DFT results

Formula & Symmetry & Case & measured & Functional & Remark & Result \\
\hline
monoclinic Mg$_4$CuGaO$_6$ & P2/m, monoclinic & P = 8 GPa & - & DFT-PBEsol & - & lattice constant a 5.154 angstrom; b 2.968 angstrom; unit-cell parameter c 7.160 angstrom; density 4.957 g/cm³; average nearest-neighbour interatomic distance 2.005 angstrom; shortest bond length from Ga to its first coordination sphere 1.909 angstrom \\
Sn4Si4Te9S3 & P1 & - & - & rVV10 & - & average volume per atom 32.0 A^3/atom \\
cubic AgSe & Fm-3m, cubic & - & - & PET-OMAD-S (machine-learned potential) & - & heat of formation -0.02 eV/atom \\
rhombohedral ScBi$_2$TiO$_6$ & R3, rhombohedral & - & - & PET-OMat-S (machine-learned potential) & - & average volume per atom 13.3 A^3/atom \\
Pt6CoNiSi8 & Cm & +3% biaxial strain in the (001) plane & - & DFT-PBE & - & average volume per atom 15.1 A^3/atom \\
NaLiNb2Se6 & R32 & at 3 GPa & - & PW91 & - & N(E) within ~0.2 eV of E$_F$ 0.197 states/eV per atom \\
MgHg4Te5 & I-4m2 & - & - & DFT-PBEsol & - & average volume per atom 34.4 A^3/atom \\
HfSiC2 & P63mc & -0.8% biaxial strain in the (0001) plane & - & DFT-PBE & - & average volume per atom 13.2 A^3/atom \\
h-BN & P6$_3$/mmc, hexagonal & -0.75% (0001) biaxial strain & unstrained BN (P63/mmc): volume 9.04 Å³/atom (diffraction) & DFT (LDA) & - & average volume per atom 8.6 A^3/atom \\
tetragonal GdFe$_2$Ge$_2$ & I4/mmm, tetragonal & - & - & DFT-PBEsol & - & heat of formation -0.54 eV/atom \\
monoclinic Nb6C5 & C2/m & - & - & LAK & - & N(E) within ~0.4 eV of E$_F$ 0.334 states/eV per atom \\
monoclinic AgCuAl$_2$ & P2/m, monoclinic & - & - & EAM (force field) & doubtful: it relaxed to a cell whose proportions differ from the given one's by over 8% & G$_{Hill}$ 39.60 GPa; Young's modulus (Voigt–Reuss–Hill average) 107.1 GPa; polycrystalline Poisson's ratio ν (Hill average) 0.352; polycrystalline P-wave velocity 5.385 km/s; transverse acoustic velocity v$_T$ in polycrystalline form 2.570 km/s; Debye temperature from elastic constants 344.4 K \\